crystal; symmetry; system; functional; result; measured
tin monoxide (SnO); -; two-dimensional crystal; DFT-PBE; E_vac − E_VBM 5.5 eV; -
gamma′-Fe₄C; -; under uniaxial strain of +0.8% in the [110] direction; DFT-PBEsol; magnetic moment per atom 1.6 μB per atom; -
AlSb; F-43m; -; PBE0; computed minimum direct energy gap 2.837 eV; smallest direct gap = 2.3 eV (300 K)
CuAu-ordered AlGaN₂; -; -2% biaxial strain parallel to (001); GW (G0W0@PBE); computed minimum direct energy gap 4.211 eV; -
ZrGeO4; I-4m2; -; MACE-MPA-0+D3(BJ) (machine-learned potential); "modulus of rigidity (Hill average) 53.58 GPa; E_Hill 145.5 GPa; elastic modulus C11 268.6 GPa; elastic modulus C12 111.6 GPa; elastic modulus C13 135.2 GPa; elastic modulus C33 238.9 GPa"; -
In3Ga2AlN6; P3m1; -; DFT-PBEsol; computed band gap 0.4 eV; -
tetragonal dimolybdenum boride; I4/mcm, no. 140; -2% biaxial strain parallel to (001); DFT (r2SCAN); computed band gap 0.0 eV; unstrained Mo2B (I4/mcm): band gap = 0 eV (a metal, no gap)
monoclinic zinc metasilicate (ZnSiO₃); Cm, no. 8; +2% [001] uniaxial strain, lateral dimensions fixed; DFT-PBEsol; computed minimum direct energy gap 1.012 eV; -